{"compound": "MgZn2O3", "space_group": "P3m1", "method": "vdW-DF-cx", "remark": "without LO-TO splitting", "top zone-centre optical mode [cm⁻¹]": 591}
{"compound": "rock-salt AgCl", "space_group": "Fm-3m, No. 225", "system": "+0.8% biaxial strain in the (111) plane", "method": "GGA-PBEsol", "CBM effective mass [m_e]": 0.26, "experiment": "unstrained AgCl (Fm-3m): electron mass = 0.43 m_e"}
{"compound": "AlTaO4", "space_group": "P2/c, No. 13", "system": "at 3 GPa", "method": "SevenNet-0+D3(BJ) (machine-learned potential)", "enthalpy relative to the P-4m2 phase [meV/atom]": -219.3}
{"compound": "La2CoAlO6", "space_group": "P4/mmm, No. 123", "system": "+2% biaxial strain in the (100) plane", "method": "GGA-PBE", "remark": "doubtful", "mean density of states in a window of roughly ±0.2 eV centred on EF [states/eV per atom]": 0.235}
{"compound": "Hf", "space_group": "Fm-3m", "method": "rev-vdW-DF2", "mean atomic volume [A^3/atom]": 21.9, "experiment": "Hf (P63/mmc): volume = 22.38 Å³/atom (diffraction)"}
{"compound": "Mo2C", "space_group": "Pbcn, No. 60", "method": "GGA-PBE", "lattice parameter a [angstrom]": 4.744, "unit-cell parameter b [angstrom]": 6.069, "c-axis lattice parameter [angstrom]": 5.224, "density ρ [g/cm3]": 9.004, "mean nearest-neighbor separation [angstrom]": 2.099, "experiment": "a = 4.731 Å (powder XRD, on the paper's own axes), density = 9.18 g/cm³ (orthorhombic, 298 K)"}
{"compound": "WTe2", "system": "sheet", "method": "MS2", "calculated Eg [eV]": 0.00}
{"compound": "Sn", "space_group": "P4/nmm", "system": "-1% uniaxial strain along [001]", "method": "GGA-PBEsol", "lattice parameter a [angstrom]": 4.214, "c-axis lattice parameter [angstrom]": 3.072, "density ρ [g/cm3]": 7.225, "mean nearest-neighbor separation [angstrom]": 3.056, "minimum first-shell coordination distance d_min of Sn [angstrom]": 3.056, "distance from tin to the furthest atom in its first coordination sphere [angstrom]": 3.072, "experiment": "unstrained Sn (white, I41/amd): density = 7298 kg/m³ (293 K)"}
{"compound": "CaRuO2S", "space_group": "P4/mmm, No. 123", "method": "GGA-PBE", "mean atomic volume [A^3/atom]": 15.1}
{"compound": "W2Al", "space_group": "P42/mnm", "method": "r²SCAN+SOC", "mean density of states in a window of roughly ±0.4 eV centred on EF [states/eV per atom]": 0.494}
{"compound": "NbAl5", "space_group": "P6322, No. 182", "method": "PET-MAD-S 1.6 (machine-learned potential)", "mean atomic volume [A^3/atom]": 16.0}
{"compound": "BAlP2", "space_group": "P-4m2, No. 115", "method": "HSE06 hybrid DFT", "calculated Eg [eV]": 1.53}
{"compound": "Nb4Te3", "space_group": "R-3m", "method": "r²SCAN+rVV10", "mean atomic volume [A^3/atom]": 21.2}
{"compound": "CsNbF6", "space_group": "R-3, No. 148", "method": "PET-OMAD-S (machine-learned potential)", "softest optical mode frequency at q = 0 (negative if unstable) [cm⁻¹]": 46.12}
{"compound": "BaCaTi2O6", "space_group": "P4/mmm", "system": "+0.5% biaxial strain in the (001) plane", "method": "GGA-PBEsol", "softest optical mode frequency at q = 0 (negative if unstable) [cm⁻¹]": -162.7}
{"compound": "delta′-NbN", "space_group": "P63/mmc, No. 194", "method": "optB88-vdW", "Debye temperature (elastic) [K]": 690.7, "experiment": "NbN (hexagonal epsilon-NbN, P63/mmc): Debye temperature = 738 K (ceramic, 300 K, from elastic constants, ultrasonic interferometry)"}